| formula | space group | system | theory | remark | result | observed |
|---|---|---|---|---|---|---|
| orthorhombic ordered W<sub>0.75</sub>Mo<sub>0.25</sub>S<sub>2</sub> | #44 | - | HSEsol | - | calculated electronic band gap 1.4 eV | W0.75Mo0.25S2 (alloy, P63/mmc): band gap 2.27 eV (1 layer, 300 K, scanning tunnelling spectroscopy) |
| cubic Rb<sub>2</sub>AgNiF<sub>6</sub> | #225 | - | PBEsol+SOC | - | density of states within about 0.2 eV of the Fermi energy 0.152 states/eV per atom; largest single-site spin moment (m<sub>max</sub>) 1.044 Bohr magnetons; largest orbital moment magnitude on any atom 0.096 Bohr magnetons | - |
| Ca2NiO3F | P4/nmm | - | r²SCAN | - | incompressibility 131 GPa | - |
| orthorhombic Ta<sub>5</sub>CoRu<sub>5</sub>Pt | #44 | under +4.5% shear between [010] and [001] | PET-MAD-S 1.6 (machine-learned potential) | - | energy relative to the unstrained structure 9.775 meV/atom; shearing stress (τ) 4.598 GPa | - |
| orthorhombic Fe<sub>2</sub>CoAl<sub>2</sub>Ga<sub>2</sub> | #69 | - | r²SCAN | - | density of states within about 0.2 eV of the Fermi energy 0.369 states/eV per atom | - |
| cubic Sc<sub>2</sub>GeS<sub>4</sub> | #227 | - | r²SCAN | - | ρ 3.064 g/cm3; nearest-neighbor distance averaged over all atoms 2.550 angstrom; lattice parameter a 10.80 angstrom; mean distance d<sub>avg</sub> of the 4 nearest atoms from the S site 2.578 angstrom | - |
| rhombohedral Mn<sub>2</sub>V<sub>3</sub>AlS<sub>8</sub> | #166 | at the lattice parameters of Mn<sub>2</sub>Cr<sub>3</sub>AlS<sub>8</sub> | PBEsol+DMFT | - | largest long-lived d-shell local moment in the paramagnetic state 4.677 Bohr magnetons; maximum short-time (τ = 0) d-shell moment 4.715 Bohr magnetons | - |
| monoclinic LiYBr<sub>4</sub> | #10 | uniaxially strained by +2% along [010] | HSE06+D3 | - | lattice parameter a 6.745 angstrom; b lattice parameter 4.155 angstrom; unit-cell parameter c 6.875 angstrom; ρ 3.753 g/cm3; nearest-neighbor distance averaged over all atoms 2.768 angstrom; minimum distance from Y to its nearest neighbors 2.735 angstrom | - |
| β′-TaRu | - | (100) in-plane biaxial strain of +0.5% | PBEsol | - | V/N 16 A^3/atom | unstrained TaRu (P4/mmm): volume 15.79 Å³/atom (diffraction) |
| CsNaCd2P2 | P4mm | - | r²SCAN | - | calculated minimum direct band gap 0.695 eV | - |
| trigonal Ti<sub>3</sub>VS<sub>3</sub>Se<sub>5</sub> | #156 | +3% [1-100] uniaxial strain, lateral dimensions fixed | BEEF-vdW | - | total magnetic moment per atom 0.1 μ_B/atom | - |
| tetragonal NiAu<sub>7</sub> | #139 | - | EAM (force field) | doubtful | Hill-averaged shear modulus G<sub>H</sub> 33.39 GPa; E<sub>Hill</sub> 93.99 GPa; elastic stiffness c11 193.3 GPa; elastic stiffness c12 157.2 GPa; elastic stiffness c44 50.30 GPa; highest phonon frequency at q = 0 for the cell used in the calculation 136.7 1/cm | - |
| Ca3SiO | Imma | -2% uniaxial strain along [100] | LDA | - | energy relative to the unstrained structure 3.528 meV/atom; axial stress under uniaxial loading (tensile positive) -2.927 GPa | - |
| tetragonal Hg<sub>4</sub>ZnSeTe<sub>4</sub> | #119 | (001) in-plane biaxial strain of -2% | r²SCAN | - | lattice parameter a 4.439 angstrom; unit-cell parameter c 32.91 angstrom; ρ 7.463 g/cm3; nearest-neighbor distance averaged over all atoms 2.735 angstrom; minimum distance from Te to its nearest neighbors 2.662 angstrom; d<sub>max</sub> from Te to its first coordination shell 2.828 angstrom | - |
| orthorhombic ZrSi<sub>5</sub>Ge<sub>6</sub> | #21 | - | r²SCAN | - | calculated electronic band gap 0.5 eV | - |
| C2H6Cl5TaTe | Cmc21 | - | r2SCAN+rVV10 | - | hole conductivity effective mass (directional harmonic mean) 1.712 m_e | - |